Computed values

According to DFT (LDA), Sn2Ge2SeS2Te in Pm ([001] axis strained uniaxially by -1.6%) has a mean electron mass of 0.44 electron masses.

At the TASK level, ZrSiO4 in P21/c (remark: doubtful) shows a hole mass (harmonic mean over directions) of 2.160 m_e.

According to DFT (LDA), h-BN in P63/mmc ([1-100] axis strained uniaxially by -1%) has a mean electron mass of 0.50 electron masses.

At the DFT-PBE level, GeSiO4 in P3 (ordering with P3 symmetry, 62% of pairs unlike) shows an energy of formation of -2.19 eV per atom.

At the PBE+U level, CaPbCrNbO6 in F-43m shows a net moment of 0.30 μB per atom.

At the DFT-PBE level, Ga2S3 in R-3c (+2.4% (0001) biaxial strain) shows a volume of 19.3 Å³ per atom. Experiment gives unstrained Ga2S3 (Cc) a volume of 21.34 Å³/atom (294 K, diffraction).

At the DFT-PBE level, In3PAsSb in P3m1 shows a volume of 30.5 Å³ per atom.

At the DFT-PBE level, In4N3Cl3 in Cm (+1% biaxial strain in the (001) plane) (remark: doubtful: the cell may not be fully relaxed) shows a volume of 22.4 Å³ per atom.

At the EAM (force field) level, CoAlNi2 in R3m (remark: doubtful: it relaxed to a cell whose proportions differ from the given one's by over 8%) shows an elastic constant C44 of 35.89 GPa, a Poisson's ratio (Hill average) of 0.328, a longitudinal speed of sound in a polycrystal of 5.046 km/s, a transverse speed of sound in a polycrystal of 2.551 km/s and an elastic Debye temperature of 370.9 K.

According to rVV10, AsB3 in Cm has a volume of 13.0 Å³ per atom.

At the DFT-PBEsol level, MgMnTe2 in P3m1 (remark: not the ground state) shows a hole mass (harmonic mean over directions) of 0.291 m_e, a shear modulus (Hill average) of 10.70 GPa, a Young's modulus (Hill average) of 29.51 GPa, an elastic constant C11 of 57.12 GPa, an elastic constant C12 of 35.81 GPa and an elastic constant C13 of 30.08 GPa.

At the PBE+D3 level, K2CaH2Br2 in P4/mmm (remark: doubtful: it includes the strain energy of another functional's geometry) shows an energy of formation of -1.28 eV per atom.

According to DFT (LDA), ScGa2N3 in P3m1 has a density of 5.217 g/cm³, a mean distance to the nearest neighbour of 1.953 Å, a lattice constant a of 3.230 Å, a lattice constant c of 7.974 Å and a mean distance from the Sc site to its 4 nearest neighbours of 2.039 Å.

At the DFT-r2SCAN level, a 2D slab of ZrSnSe4 (biaxially strained in plane by +1.5%) (remark: doubtful: the gap is so narrow that the bands may be crossed or inverted) shows a calculated smallest direct gap of 0.544 eV.

According to PBE+D3(BJ), ScIn2P2As in P-6m2 has a density of states within about 0.2 eV of the Fermi level of 0.121 states/eV per atom.

At the DFT-PBE level, LiCuMn4S8 in F-43m shows a volume of 16.8 Å³ per atom.

At the PBE+D3(BJ) level, InGaAlN3 in P3m1 ([11-20] axis strained uniaxially by +1.2%) shows a calculated band gap of 0.77 eV.

At the MACE-MPA-0 (machine-learned potential) level, PbNbAsO6 in P312 shows an energy of formation of -1.92 eV per atom.

At the PBE+U level, CdFeF4 in I4/mcm shows a net moment of 0.00 μB per atom.

At the DFT-PBE level, SnHfSiO6 in P2 shows a lattice constant a of 5.635 Å, a lattice constant b of 6.356 Å, a lattice constant c of 5.741 Å, a density of 3.811 g/cm³, a mean distance to the nearest neighbour of 1.770 Å and a β of the conventional cell of 116.8 °.

At the DFT-r2SCAN level, KScTi2O6 in Amm2 shows an energy of formation of -3.20 eV per atom.

According to MACE-MPA-0 (machine-learned potential), Rb2PbO2 in P212121 (remark: without LO-TO splitting) has a top optical phonon of 489 cm⁻¹.

At the PET-MAD-S 1.6 (machine-learned potential) level, Al4HfZrC5 in R3m (-3% (0001) biaxial strain) shows a volume of 11.3 Å³ per atom.

At the DFT (LDA) level, La2FeAlO6 in C2/m shows a net moment of 0.50 μB per atom.